DFT results

Within r2SCAN, the (100) surface of Nb3C (Pmmn) is found to have a WF of 4.36 eV.

Within r2SCAN+rVV10, mercuric sulfide (HgS) (C2/c, monoclinic) (temperature: 300) is found to have a phonon thermal conductivity κph in the direction where it is highest, from the Boltzmann equation with r2SCAN at 300 K of 1.50 W m-1 K-1, an isotopically pure average lattice thermal conductivity at 300 K (r2SCAN, BTE) of 1.12 W m-1 K-1, a τ_4ph⁻¹/τ_tot⁻¹ for heat-carrying modes (r2SCAN-BTE, T = 300 K) of 20.6 %, a thermal-conductivity-weighted median phonon mean free path at 300 K from r2SCAN BTE calculations of 10.2 nm, a κL along a at 300 K (BTE, r2SCAN) of 1.09 W m-1 K-1 and a component of the lattice thermal conductivity tensor along b at 300 K (DFT-r2SCAN, BTE) of 0.85 W m-1 K-1.

Within r2SCAN, RuCaO4 (Pbcn, orthorhombic) is found to have a net spin moment of 0.00 μB/atom.

SiTeO4 (P21/m) was studied in r2SCAN+D4, where its mass density equals 4.49 g cm⁻³ and its decomposition energy ΔEd (compound minus competing phases) equals 58 meV per atom.

lead chlorobromide (PbBrCl) (Pnma, orthorhombic) was studied in r2SCAN, of the electrons alone, at long wavelengths, where its birefringence Δn equals 0.086 and its n equals 2.285.

Be4BN2 (P-3m1, trigonal) was studied in r2SCAN, where its cell volume per atom equals 6.9 Å^3/atom.

Cs4RbSiBiAs2 (P2_1/m, monoclinic) (temperature: 300) was studied in r2SCAN, where its phonon thermal conductivity κph in the direction where it is highest, from the Boltzmann equation with r2SCAN at 300 K equals 0.30 W m-1 K-1, its isotopically pure average lattice thermal conductivity at 300 K (r2SCAN, BTE) equals 0.23 W m-1 K-1, its τ_4ph⁻¹/τ_tot⁻¹ for heat-carrying modes (r2SCAN-BTE, T = 300 K) equals 20.1 %, its thermal-conductivity-weighted median phonon mean free path at 300 K from r2SCAN BTE calculations equals 5.4 nm, its κL along a at 300 K (BTE, r2SCAN) equals 0.17 W m-1 K-1 and its component of the lattice thermal conductivity tensor along b at 300 K (DFT-r2SCAN, BTE) equals 0.30 W m-1 K-1.

Within r2SCAN, Sr2LuS3 (P-3m1) is found to have a spectral width of the transparent region above the lowest plasmon frequency of 2.01 eV, a width of the spectral range with hyperbolic behavior of 0.39 eV, a C* (CIE L*C*h) of 32, a L* colour parameter of 27, a CIELAB a* of 30 and a CIELAB yellow-blue coordinate b* of -10.

Within r2SCAN+U, Ti6FeSbO16 (C2/m, monoclinic) is found to have a frequency of the softest optical mode at the Brillouin-zone center of 69 cm⁻¹.

KB15N18 (Pm, monoclinic) was studied in HSE06, where its calculated band gap Eg equals 4.87 eV.

PdIn (P63/mmc) was studied in r2SCAN+rVV10, where its formation energy equals -0.49 eV atom⁻¹. Experimentally, PdIn (Pm-3m) has a formation enthalpy of -122.8 kJ/mol (powder, 320 K, liquid-tin solution calorimetry).

the Hf4AlN3(10-10) surface (P6_3/mmc, hexagonal) was studied in r2SCAN, where its WF equals 3.09 eV.